Computed values

[DFT (r2SCAN)] orthorhombic ZnAs: volume = 19.4 Å³/atom; vs observed: volume 19.49 Å³/atom (300 K, diffraction)
[r²SCAN, of the electrons alone, at long wavelengths] BaGeTeO6 (No. 149): birefringence = 0.113, refractive index = 1.801
[DFT (r2SCAN)] Y3Te4 (Pbam) (remark: the magnetic order is undecided): net moment = 0.00 μB/atom
[an optimally tuned hybrid (PBE-based, with a spin-orbit correction)] K3Cd2SbO6 (No. 12): theoretical excess of the least direct gap over the band gap, by the optimally tuned hybrid = 0.18 eV
[r²SCAN+rVV10] CuAlTe2 (I-42d): lattice thermal conductivity along a at 300 K by the Boltzmann equation in r2SCAN = 11.06 W/(m K), lattice thermal conductivity along b at 300 K by the Boltzmann equation in r2SCAN = 11.06 W/(m K), lattice thermal conductivity along c at 300 K by the Boltzmann equation in r2SCAN = 10.71 W/(m K), free path beyond which half of the heat is carried at 300 K by the Boltzmann equation in r2SCAN = 198.5 nm, mean lattice thermal conductivity with one isotope of each element at 300 K by the Boltzmann equation in r2SCAN = 11.20 W/(m K), share of the heat-carrying phonons' scattering that is by four-phonon collisions at 300 K by the Boltzmann equation in r2SCAN = 17.0 %; vs observed: thermal conductivity 0.032 W/(cm K) (chalcopyrite)
[DFT (r2SCAN)] Hg2GeSiP4 (No. 82): lattice thermal conductivity in its best direction at 300 K by the Boltzmann equation in r2SCAN = 2.74 W/(m K)
[ensemble Monte Carlo (on r²SCAN's valleys corrected by HSE06)] RbNaMg3O4 (No. 8): electron mobility along the field by Monte Carlo at 600 K = 30 cm²/(V s), mean energy of electrons at 100 kV/cm and 600 K = 0.085 eV, mean velocity of electrons over their first 50 nm at 100 kV/cm and 600 K = 0.28 10⁷ cm/s, drift velocity of electrons at 100 kV/cm and 600 K = 0.29 10⁷ cm/s
[r²SCAN+rVV10] SiTe (No. 160): volume = 24.7 Å³/atom
[r²SCAN+rVV10] Ho2AlS (No. 63) (remark: 4f moments left out): net moment = 0.00 μB/atom
[DFT (PBEsol)] TiTaN (No. 129): energy of formation = -1.25 eV/atom
[r²SCAN+rVV10] LiRuIn2 (No. 225), (111) facet: surface energy = 1.14 J/m2
[DFT (r2SCAN)] AuAs2 (No. 15): energy of formation = -0.04 eV/atom
[DFT (r2SCAN)] SmAuAs2 (No. 62): energy of formation = -0.87 eV/atom
[DFT (r2SCAN)] K2PdC2 (No. 164): density = 2.91 g/cm³, energy above competing phases = -25 meV/atom, cohesive energy = 4.27 eV/atom
[DFT (PBEsol)] LaMg2P2 (No. 164), (10-11) facet: surface energy = 0.75 J/m2
[DFT (r2SCAN)] MgHg3S4 (I-42m): bulk modulus = 59 GPa
[G₀W₀@r²SCAN, with r²SCAN's spin-orbit correction] perovskite CaSnO3, wavelength: 266, thickness: 1200, diameter: 40, bias: 3, gap: G0W0, bands: semilocal: theoretical band gap in the photodiode = 4.78 eV
[DFT (r2SCAN)] DyVO3 (No. 62): shear modulus = 93 GPa, Young's modulus = 242 GPa
[Boltzmann equation in r²SCAN+rVV10, with As's mass set to 121.8] BeCdSn2As4 (No. 121), temperature: 300, mass of: As, mass: 121.8: mean lattice thermal conductivity at 300 K by the Boltzmann equation in r2SCAN, with one element's mass changed = 13.38 W/(m K), lattice thermal conductivity in its best direction at 300 K by the Boltzmann equation in r2SCAN, with one element's mass changed = 14.09 W/(m K), lattice thermal conductivity in its worst direction at 300 K by the Boltzmann equation in r2SCAN, with one element's mass changed = 11.95 W/(m K), ratio of the best direction's lattice thermal conductivity to the worst's at 300 K by the Boltzmann equation in r2SCAN, with one element's mass changed = 1.18, mean lattice thermal conductivity with one isotope of each element at 300 K by the Boltzmann equation in r2SCAN, with one element's mass changed = 13.60 W/(m K), mean width of the phonons, as a share of their frequency, at 300 K by the Boltzmann equation in r2SCAN, with one element's mass changed = 0.66 %
[DFT (r2SCAN)] AcPd2Si2 (No. 15): density = 8.22 g/cm³, energy above competing phases = 9 meV/atom, cohesive energy = 5.08 eV/atom, states at Fermi level = 0.45 per eV per atom
[DFT (r2SCAN)] NbV2P (Cmcm): shear modulus = 114 GPa, Young's modulus = 290 GPa
[TASK] BaMg3GeN4 (No. 8): theoretical excess of the least direct gap over the band gap in TASK = 0.00 eV
[PBEsol, from the optical spectrum] NaBa2O (No. 67), wavelength: 555, thickness: 200: plasma energy of the free electrons = 2.29 eV
[DFT (r2SCAN)] ScNiIrSi3 (No. 139): bulk modulus = 154 GPa